First-principles data

| crystal | space group | system | functional | volume [Å³/atom] | expt. |
|---|---|---|---|---|---|
| zinc-blende GaBi | F-43m | - | PET-MAD-S 1.6 (machine-learned potential) | 32.1 | - |
| Al3PBiSb | #156 | - | PBEsol | 26.9 | - |
| YCu4Ag | F-43m | - | PET-OMat-S (machine-learned potential) | 15.2 | - |
| MgZnSi2N4 | #82 | - | r2SCAN | 10.4 | - |
| monoclinic CaGe2O5 | - | - | MACE-MPA-0+D3(BJ) (machine-learned potential) | 11.6 | CaGe2O5 (P1): volume 11.28 Å³/atom (diffraction) |
| Cu2ZnSiSSe3 | Cm | +0.8% biaxial strain in the (001) plane | PBE0 | 20.7 | - |
| TiMo3Si2C6 | P3m1 | - | HSE06 | 11.8 | - |
| cubic Na3Sb | Fm-3m | - | vdW-DF-cx | 26.8 | Na3Sb (P63/mmc): volume 29.48 Å³/atom (diffraction) |
| V2Pt3Zn | #123 | -1.5% uniaxial strain along [001] | HSE06 | 13.9 | - |
| MgAl3 | #69 | - | r2SCAN+rVV10+SOC | 17.3 | - |
| YCo3B2 | P6/mmm | at 15 GPa | HSE06 | 9.9 | YCo3B2 (P6/mmm) at ambient pressure: volume 11.18 Å³/atom (diffraction) |
| CaAl2As2 | R-3m | - | N12-SX | 22.9 | - |
| CdPb3S3Se | #160 | - | r2SCAN | 25.6 | - |
| ZnIn3SbTe4 | P1 | - | PBEsol | 33.3 | - |
| RuAl5 | #10 | - | MS-PBEl | 15.2 | - |
| ZnSnF6 (zinc hexafluorostannate) | #225 | - | LDA | 15.1 | ZnSnF6 (R-3): volume 13.55 Å³/atom (diffraction) |